Simulation summary

crystal & space group & functional & calculated energy band gap [eV] & experiment \\
\hline
LiMgZnCoMn2O8 & P43 & r2SCAN+U & 2.08 & - \\
Se$_5$V$_3$ & P6$_3$/mmc, no. 194 & r2SCAN+rVV10 & 0.00 & - \\
As$_3$LaLi$_6$ & P31m, no. 157 & HSE06 & 1.19 & - \\
Co$_3$S$_5$Ti & P2$_1$/c, no. 14 & r2SCAN+rVV10 & 0.00 & - \\
Cu$_2$O$_4$Si & I-42m, no. 121 & r2SCAN & 0.94 & - \\
Fe$_5$O$_8$Zr & R3m, no. 160 & HSE06 & 1.83 & - \\
LiHfPtAl & P63mc & HSE06 & 0.00 & - \\
Li$_2$PtS$_3$ & C2/m, no. 12 & r2SCANh & 2.04 & - \\
B$_3$Fe & Pmn2$_1$, no. 31 & r2SCAN & 0.00 & - \\
AgBiSeTe & R3m, no. 160 & HSE06 & 0.66 & - \\
MnAlZrO5 & P21/c & HSE06 & 2.63 & - \\
anatase HfO2 & I41/amd & r2SCAN & 5.03 & HfO2 (P21/c): band gap 5.9 eV \\